First-principles data

tetragonal Ga2ZnSiAs4 (space group I-42m)
functional: HISS
min. optical phonon freq. at Γ (imag. as negative): 88.66 cm^-1

γ-TeO2 (space group P212121)
functional: PBEsol
remark: without LO-TO splitting
top zone-centre optical mode: 776 cm^-1
measured: TeO2 (P41212): highest zone-centre phonon = 786 cm⁻¹ (at 85 K, by Raman scattering, on a single crystal)

tetragonal Nb3TiC2N2 (space group I4/mmm)
functional: HSE06
calculated band gap: 0.00 eV

monoclinic RhGaLi2O4 (space group P2/m)
functional: r2SCAN
electron effective mass m*: 1.06 m₀